DFT results

zinc-blende cadmium telluride (F-43m) | PET-OMat-S+D3(BJ) (machine-learned potential) | mean atomic volume: 35 Å^3/atom; vs experiment: volume = 34.01 Å³/atom (diffraction)
wurtzite boron nitride, at 6 GPa | r2SCAN+D3(BJ) | mean atomic volume: 6 Å^3/atom; vs experiment: BN (F-43m) at ambient pressure: volume = 5.91 Å³/atom (diffraction)